First-principles data

Crystal  Symmetry  System  Theory  Remark  Result  observed
rhombohedral AgF12LiSb2  R-3m, #166  pressurized to 10 GPa  GGA-PBE  -  atomic volume 15.1 Å3/atom  -
orthorhombic ErGa3PdV  Cmcm, #63  -  GGA-PBE  -  E_f -0.41 eV per atom  -
Bi2Sb2P3Cl3  Cm  -  GGA-PBEsol  -  atomic volume 28.5 Å3/atom  -
Ga5P2As3  Imm2  -  HSE06@PBE  -  computed VBM–CBM gap 1.81 eV  GaAs0.6P0.4 (alloy, F-43m): band gap 1.91 eV (300 K)
trigonal Cd8S7Se  P3m1, #156  uniaxially strained by +1.5% along [1-100]  PET-OMAD-S (machine-learned potential)  -  energy difference ΔE with respect to the unstrained lattice 0.844 meV/atom; σ (uniaxial, tension positive) 0.722 GPa  -
rhombohedral S2Se4Sn3  R3, #146  pressurized to 2 GPa  PBE+D3(BJ)  -  min. optical phonon freq. at Γ (imag. as negative) 61.79 1/cm  -
CsBr2F  P4/mmm  -  GGA-PBEsol  -  min. optical phonon freq. at Γ (imag. as negative) -34.28 1/cm  -
B2 ClRb  -  (110) biaxial strain, ε = +1%  PBEsol+SOC  -  computed minimum direct band gap 4.913 eV  unstrained ClRb (rocksalt, Fm-3m): band gap 8.2 eV (80 K, direct, Γ15(3/2)-Γ1 interband threshold, optical absorption)
cubic Al3As4In  P-43m, #215  uniaxially strained by +1.5% along [001]  GGA-PBE  -  min. optical phonon freq. at Γ (imag. as negative) 68.93 1/cm  -
monoclinic Nb3P4Ta  Cc, #9  ordered Cc structure with 50% unlike-atom pairs  GGA-PBEsol  -  mass per unit volume 7.792 g/cm^3; average distance from each atom to its closest neighbor 2.517 angstrom; cell length a 9.373 angstrom; b-axis length 9.374 angstrom; lattice parameter c 6.127 angstrom; conventional-cell β 112.5 deg  -
Si3C  P-4m2  +3.6% biaxial strain in the (001) plane  Tersoff (force field)  -  energy difference ΔE with respect to the unstrained lattice 26.34 meV/atom; avg. in-plane stress (+ = tension) 8.002 GPa  -
hexagonal BiPd  P6_3/mmc, #194  uniaxially strained by +1.6% along [1-100]  GGA-PBEsol  -  N(E) within ~0.2 eV of EF 0.491 states/eV per atom; ⟨vF⟩ 8.401 10⁵ m/s; energy difference ΔE with respect to the unstrained lattice 0.921 meV/atom; σ (uniaxial, tension positive) 0.789 GPa  -
Sc2TaNbO8  I-4  -  r²SCAN+D3(BJ)-ATM  -  electron band mass 2.36 m_e  -
stishovite (SiO2)  P42/mnm  +2.4% uniaxial strain along [110]  GGA-PBE  -  εs 13.5  unstrained SiO2 (amorphous, silica glass): static permittivity 3.8 (298 K)
hexagonal HfN3Zr2  P-6m2, #187  (0001) biaxial strain, ε = +1%  SCAN  -  N(E) within ~0.4 eV of EF 0.227 states/eV per atom  -
monoclinic CdPTe3  C2/m, #12  -2.25% axial strain along [100] at fixed cross-section  PBE+D3(BJ)  doubtful: the gap is so narrow that the bands may be inverted  electron band mass 0.31 m_e  -